First-principles data

Calculations on Ag2GeTe3 (space group Cc) (spin-unpolarized) with r2SCAN yield a cell volume per atom of 31.3 Å^3/atom.
With r2SCAN, we obtain for GeSc2Zn3 (space group Pmc2_1) a cell volume per atom of 17.2 Å^3/atom.
In experiments on S5SnTb2 (Pbam), the volume is 20.64 Å³/atom (293 K, diffraction). Calculations on S5SnTb2 (space group Pbam) with r2SCAN+rVV10 yield a cell volume per atom of 20.7 Å^3/atom.
Calculations on Co3Fe4 (space group R-3m) with r2SCAN yield a cell volume per atom of 11.4 Å^3/atom.
With r2SCAN+rVV10, we obtain for Ag2HgSe4Si (space group Pc) a cell volume per atom of 25.3 Å^3/atom.
With r2SCAN, we obtain for Ba3Al5 (space group P63/mmc) a cell volume per atom of 30.1 Å^3/atom.
Calculations on Ag2PdSc (space group I4/mmm) with r2SCAN yield a cell volume per atom of 17.1 Å^3/atom.
With r2SCAN, we obtain for O15Ra4SrZr5 (space group R-3m) a cell volume per atom of 15.1 Å^3/atom.
With r2SCAN+U, we obtain for Ag2CoCuO4 (space group P2/m) a cell volume per atom of 11.3 Å^3/atom.
Calculations on ZnIn16Ge7Te32 (space group I-4) with HSEsol yield a cell volume per atom of 35.0 Å^3/atom.
With r2SCAN, we obtain for Ga4Mg8O16Ti (space group P-1) a cell volume per atom of 10.1 Å^3/atom.
With r2SCAN, we obtain for BaPd2PbAs (space group I4/mmm) a cell volume per atom of 23.4 Å^3/atom.